SnAuLi2 in F-43m was studied in PBEsol+D3(BJ), where its volume equals 15.9 Å³ per atom. As measured, SnAuLi2 (F-43m) has a volume of 16.68 Å³/atom (diffraction).